Formula; Symmetry; Case; Functional; Result; experiment
β-GaS; P63/mmc; +1.5% biaxial strain in the (0001) plane; PBE+D3; cell volume per atom 23 Å3/atom; unstrained GaS (P63/mmc): volume 21.57 Å³/atom (diffraction)
C54-titanium disilicide; -; +1.2% [100] uniaxial strain; LDA; "electronic DOS in a window of about ±0.2 eV centered on the Fermi energy 0.357 states/eV per atom; strain energy per atom 1.704 meV per atom; uniaxial normal stress (compression negative) 3.776 GPa"; -